First-principles data

GeTiN<sub>2</sub>O (I4mm) was studied in AM05, where its electron effective mass equals 0.25 m_e.
ZrSi<sub>2</sub> (Cmcm) (at 9 GPa) was studied in r²SCAN, where its lattice constant a equals 3.627 Å, its lattice parameter b equals 14.41 Å, its lattice parameter c equals 3.612 Å, its mass density equals 5.186 g/cm³, its mean NN distance equals 2.531 Å and its min. Si–1NN distance equals 2.369 Å. Measurements on ZrSi2 (Cmcm) find a = 3.706, b = 14.735, c = 3.672 Å (diffraction, on the paper's own axes). Measurements on ZrSi2 (orthorhombic, Cmcm) at ambient pressure find a density of 4880 kg/m³.
Co4FeRu3 (Im-3m) was studied in HSE06, where its net magnetization equals 2.24 Bohr magnetons per atom.
Within AM05, HfZr<sub>3</sub>C<sub>2</sub>N<sub>2</sub> (Cmmm) is found to have a volume per atom of 12.1 Å^3/atom.
Na2AgTlBr6 (R3) was studied in r²SCAN+SOC, where its volume per atom equals 29.6 Å^3/atom.
Pb<sub>4</sub>HgSTe<sub>4</sub> (R3m) was studied in r²SCAN, where its directional harmonic mean hole mass ⟨1/m<sub>h</sub>*⟩⁻¹ equals 0.243 m_e.
KNa2BiBr6 (R3) was studied in r²SCAN, where its volume per atom equals 33.9 Å^3/atom.
Within PET-OMAD-S (machine-learned potential), AgBC<sub>4</sub>P<sub>4</sub> (P-43m) is found to have a formation enthalpy of 1.13 eV per atom.
Within PET-MAD-S 1.6 (machine-learned potential), RbPBr6 (C2/m) (remark: doubtful: it relaxed to a cell whose proportions differ from the given one's by over 8%) is found to have a G<sub>H</sub> of 3.83 GPa, an aggregate Young's modulus Y (VRH) of 10.24 GPa, a Poisson's ratio (Hill) of 0.338, a longitudinal sound speed in the polycrystalline material of 2.081 km/s, a transverse sound velocity v<sub>t</sub> of the polycrystalline aggregate of 1.029 km/s and an elastic Debye temperature θ<sub>D</sub> of 105.9 K.
Sn<sub>3</sub>GeSe<sub>4</sub> (Cm) was studied in r²SCAN, where its volume per atom equals 33.0 Å^3/atom.
Within r²SCAN+rVV10, NiGa2S4 (I-4) (remark: doubtful: the run may have ended in a false, metastable or unconverged electronic or spin state) is found to have a density of states within about 0.2 eV of the Fermi energy of 0.427 states/eV per atom and a spin polarisation in the vicinity of the Fermi level of -100 %.
Within MS-PBEl, AuCuZnAl (P4mm) is found to have a formation enthalpy of -0.28 eV per atom.
Within PET-OMat-S (machine-learned potential), Zr<sub>3</sub>MoRh<sub>2</sub> (P4/mmm) is found to have a frequency of the lowest Γ-point optical mode (negative values denote imaginary frequencies) of 68.53 cm-1.
Cd<sub>3</sub>ZnSTe<sub>3</sub> (R3m) (+1.5% biaxial strain in the (11-20) plane) was studied in PET-OMat-S+D3(BJ) (machine-learned potential), where its energy difference ΔE with respect to the unstrained lattice equals 3.227 meV/atom and its mean in-plane normal stress in the tension-positive convention equals 1.113 GPa.
Within r²SCAN, stannite Cu2CdSiTe4 (I-42m) (remark: without LO-TO splitting) is found to have a maximum zone-center phonon frequency (no LO-TO splitting) of 350 cm-1.
Ca2HfZrSbP3 (Pm) (-1% biaxial strain in the (001) plane) was studied in r²SCAN, where its density of states within about 0.2 eV of the Fermi energy equals 0.146 states/eV per atom, its energy difference ΔE with respect to the unstrained lattice equals 2.022 meV/atom and its mean in-plane normal stress in the tension-positive convention equals -1.438 GPa.
BaGaSi (P-6m2) was studied in SG4, where its density of states within about 0.2 eV of the Fermi energy equals 0.497 states/eV per atom, its mean Fermi velocity ⟨v<sub>F</sub>⟩ equals 4.673 10⁵ m/s, its free-carrier plasma energy averaged over all directions equals 3.593 eV, its in-plane Drude plasma frequency equals 4.076 eV, its Drude ħω_p (c-axis component) equals 2.344 eV and its directionally averaged resistivity–mean free path product equals 20.48 10⁻¹⁶ Ω m².
CuO (P4<sub>2</sub>/mmc) was studied in PET-MAD-S 1.6 (machine-learned potential), where its volume per atom equals 10.7 Å^3/atom. Experimentally, CuO (C2/c) has a volume of 10.13 Å³/atom (diffraction).
Au2Ga2Se3Te (C2) was studied in SOGGA, where its calculated direct band gap equals 0.218 eV.
KLiGeF6 (P312) was studied in PET-MAD-S 1.6 (machine-learned potential) (remark: without LO-TO splitting), where its maximum zone-center phonon frequency (no LO-TO splitting) equals 606 cm-1.
Within PET-MAD-S 1.6 (machine-learned potential), β-TaNO (P21/c) (+2% biaxial strain in the (001) plane) is found to have an energy difference ΔE with respect to the unstrained lattice of 14.04 meV/atom and a mean in-plane normal stress in the tension-positive convention of 10.27 GPa.
Within WC, Bi<sub>2</sub>O<sub>2</sub>Se (I4/mmm) (+1.5% biaxial strain in the (110) plane) is found to have an energy difference ΔE with respect to the unstrained lattice of 4.076 meV/atom and a mean in-plane normal stress in the tension-positive convention of 2.417 GPa.
Within r²SCAN, InAl2N3 (Imm2) (+1.2% biaxial strain in the (001) plane) is found to have a frequency of the lowest Γ-point optical mode (negative values denote imaginary frequencies) of 174.1 cm-1, an isotropic average of the lattice thermal conductivity tensor at 300 K of 78.12 W/m-K and a lattice thermal conductivity (κ<sub>xx</sub> + κ<sub>yy</sub> + κ<sub>zz</sub>)/3 at 300 K with one isotope per element of 78.48 W/m-K.
Heusler TiCo<sub>2</sub>Ga (+1.5% biaxial strain in the (001) plane) was studied in SevenNet-l3i5 (machine-learned potential), where its frequency of the lowest Γ-point optical mode (negative values denote imaginary frequencies) equals 132.1 cm-1.
CaSn<sub>2</sub>S<sub>3</sub> (I4/mmm) was studied in LDA, where its formation enthalpy equals -1.12 eV per atom.
Within PBEsol, VAu (P4/nmm) is found to have a frequency of the lowest Γ-point optical mode (negative values denote imaginary frequencies) of 98.73 cm-1.
ScAl<sub>3</sub>AsS<sub>3</sub> (Immm) was studied in r²SCAN, where its mass density equals 3.416 g/cm³, its mean NN distance equals 2.575 Å, its lattice constant a equals 5.187 Å, its lattice parameter b equals 5.355 Å, its lattice parameter c equals 10.40 Å and its Sc–neighbour distance averaged over the 6 closest atoms equals 2.638 Å.
ScInAl<sub>2</sub>O<sub>6</sub> (P-3m1) was studied in mBEEF, where its directional harmonic mean hole mass ⟨1/m<sub>h</sub>*⟩⁻¹ equals 1.651 m_e.
ZrPd8 (I4/mmm) was studied in r²SCAN+SOC, where its formation enthalpy equals -0.45 eV per atom.
Within BEEF-vdW, GeAs<sub>4</sub>STe<sub>6</sub> (P-3m1) is found to have a formation enthalpy of -0.01 eV per atom.
MnNi<sub>7</sub> (Fm-3m) (-0.75% biaxial strain in the (001) plane) was studied in MEAM (force field) (remark: without LO-TO splitting), where its maximum zone-center phonon frequency (no LO-TO splitting) equals 333 cm-1.
Zn4HgO5 (I4/m) was studied in BLYP, where its calculated bandgap equals 0.00 eV.